Ca2Zr3S8 (R-3m, no. 166) | PBEsol | density 3.31 g/cm³
BaPt2 (P6/mmm, no. 191) | r²SCAN+rVV10 | net moment 0.0 μB per atom
GaN: GaN with 1 F, 1 O and 2 H added, and 1 Ga and 1 N removed, in charge state −1, structure 92f3f2 | Our DFT code (PBEsol) | energy from the start -0.48 eV
Ru: the Ru(0001) surface with 1 C, 2 N and 2 H added, structure c755e9 | r²SCAN | energy from the start -4.11 eV
PdRhTe2 (Pmma) | r²SCAN | volume 21 Å³ per atom
dilute solid solution of tin in copper held at 390 °C and −0.8 GPa | Our DFT code (LDA) (remark: positive pressure is hydrostatic tension) | solute-vacancy binding energy 0.461 eV | solute's relaxation volume 10.2 Å³ | attempt frequency 3.41 THz | log10 of the solute's D in cm²/s -15.92
10 nm layer of Al3Ga25In8N36:Ca | VASP (PBE+U) | level above the valence edge 0.5477 eV | log10 of the SRH lifetime -3.81 s | log10 of the internal quantum efficiency at 10 A/cm² 1.93 %
AlSb (dopant: Si, doping density: 10^19.7/cm³, growth: 900 °C at anion share 0) | VASP (PBEsol) | log10 of the holes per cm³ 19.70 | log10 of the solubility per cm³ 19.93 | supersaturation -0.103 eV
Ba2O(CO3) (Fmm2) | HSE06 | calculated least direct gap 4.05 eV
Ba3Ta6Si4O26 (P-62m, no. 189) | r²SCAN | volume 14 Å³ per atom [experiment: volume 13.98 Å³/atom (diffraction)]
NiO/NiO/NiO/Ag(100) under 2% compressive strain | VASP (PBE+U) | work function 3.54 eV | ordering energy 64.7 meV | work of separation 0.411 J/m²
Ca4Mg4Fe3H22 (P-43m, no. 215) | r²SCAN | energy of formation -0.5 eV per atom
KPdPtGe2(001) slab (I4mm, no. 107) | r²SCAN+rVV10 | surface energy 0.7 J/m²
YCuOSe (R-3m, no. 166) | HSE06 | calculated band gap 2.1 eV [experiment: YCuOSe (phase not stated): optical gap 2.58 eV (diffuse reflection)]
BP (dopant: Be, doping density: 10^17.3/cm³, growth: 850 °C at anion share 0.6) | HSE (25% exact exchange, 33% in cubic BN) defect energies in mass action (remark: an upper limit) | log10 of the compensating charge per cm³ 12
Co4Zn3Ge3 (P-3m1, no. 164) | r²SCAN | density 8.14 g/cm³ | energy above competing phases 76 meV/atom | cohesive energy 3.51 eV/atom | states at Fermi level 0.58 per eV per atom
Ta7Mo2Hg(001) slab (P4/nmm, no. 129) | r²SCAN+rVV10 | surface energy 1.0 J/m²
Pd3HgH(100) slab (Pm-3m, no. 221) | r²SCAN+rVV10 | surface energy 1.5 J/m²
Rh5Te(001) slab (P4/nmm, no. 129) | PET-MAD, on a structure that it relaxed and DFT didn't | adsorption energy of H by a learned potential, which relaxed the structure -0.23 eV | adsorption energy of CO by a learned potential, which relaxed the structure 0.00 eV | adsorption energy of H less that of CO by a learned potential, which relaxed the structure -0.23 eV
sodalite-type Ca4Al6O12Te | r²SCAN | density 2.77 g/cm³ | energy above competing phases -5 meV/atom | cohesive energy 6.09 eV/atom
Ca3SiO (Pm-3m, no. 221) | PBE | density 2.60 g/cm³ | energy above competing phases -13 meV/atom | cohesive energy 4.15 eV/atom | states at Fermi level 0.00 per eV per atom
CuI with 20% CuBr, doped with 10^16.5 cm⁻³ Li, grown at 350 °C with anion share 0.81 | HSE (33% exact exchange) with PBEsol spin-orbit shift | acceptor level 0.167 eV
Li3(TeO3)(OH) (P21/m) | r²SCAN+rVV10 | energy of formation -1.8 eV per atom
RaAuSb(10-12) slab (P63/mmc, no. 194) | r²SCAN+rVV10 | work function 3.2 eV